Simulation summary

Compound	Space group	Case	Method	Remark	Highest zone-center phonon frequency [cm⁻¹]	measured
rutile VO2	P42/mnm	-	SevenNet-0 (machine-learned potential)	doubtful: it relaxed to a cell whose proportions differ from the given one's by over 8%; without LO-TO splitting	670	VO2 (low-temperature phase, P21/c): highest zone-centre phonon = 710 cm⁻¹ (infrared-active, E perpendicular to a_m, infrared spectroscopy)
cubic W$_3$Ge	Pm-3n	in the Cr$_3$Ge lattice	GGA-PBEsol	without LO-TO splitting	417	-
FeSi	Pm-3m	-	CHGNet 0.3.0 (machine-learned potential)	without LO-TO splitting	90	FeSi (cubic B20, P213): highest zone-centre phonon = 436 cm⁻¹ (Raman scattering)
monoclinic InGaBSb$_3$	Cc	-	GGA-PBEsol	without LO-TO splitting	530	-
hexagonal CoB$_2$	P6$_3$/mmc	-	PET-MAD-S 1.6 (machine-learned potential)	without LO-TO splitting	699	-
monoclinic AsSe$_2$	C2/m	-	HSE06+D3(BJ)	without LO-TO splitting	291	-
cubic TaCuCo$_4$	F-43m	-	EAM (force field)	without LO-TO splitting	457	-
orthorhombic Cs$_4$Br$_3$I	Cmmm	-	PET-MAD-S 1.6 (machine-learned potential)	without LO-TO splitting	78	-
tetragonal LaCu$_2$BiO$_2$Se$_2$	P4mm	-	LDA	without LO-TO splitting	445	-
orthorhombic In$_3$GaAs$_4$	Pmm2	-	MACE-MPA-0 (machine-learned potential)	without LO-TO splitting	228	-
rhombohedral HfGeS$_2$	R-3m	in the HfSnS$_2$ lattice	GGA-PBEsol	without LO-TO splitting	330	-
tetragonal Ca$_2$LaAgF$_8$	I4/mmm	-	PET-MAD-S 1.6 (machine-learned potential)	without LO-TO splitting	417	-
tetragonal Fe$_6$SnSi	P4/mmm	-	PET-OMat-S (machine-learned potential)	without LO-TO splitting	324	-
trigonal K$_2$NaTa$_3$O$_9$	P-3m1	-	MACE-MPA-0+D3(BJ) (machine-learned potential)	without LO-TO splitting	916	-
tetragonal Cd$_2$ZnSTe$_2$	I-4m2	-	r²SCAN	without LO-TO splitting	244	-
Ag7Sn	Fm-3m	+0.5% biaxial strain in the (111) plane	SevenNet-0 (machine-learned potential)	without LO-TO splitting	148	-
Be2C3	Pnnm	-	r²SCAN	without LO-TO splitting	1880	-
tetragonal MgLi$_2$SnTe$_4$	I-4	-	WC	without LO-TO splitting	344	-
monoclinic SiSn	Cm	at 1.5 GPa	r²SCAN	without LO-TO splitting	470	-
B2 CoFe	-	under biaxial strain of -1.2% in the (110) plane	MEAM (force field)	without LO-TO splitting	310	-
LiAlSe2	P-3m1	-	GGA-PBEsol	without LO-TO splitting	426	-
monoclinic TeSe$_2$	C2	under uniaxial strain of +1.6% in the [010] direction	r2SCAN+D3(BJ)	without LO-TO splitting	198	-
cubic Ti$_2$MoGa	Fm-3m	-	PET-OMAD-S (machine-learned potential)	without LO-TO splitting	255	-
cubic MgY$_2$In	Fm-3m	-	LDA	without LO-TO splitting	226	-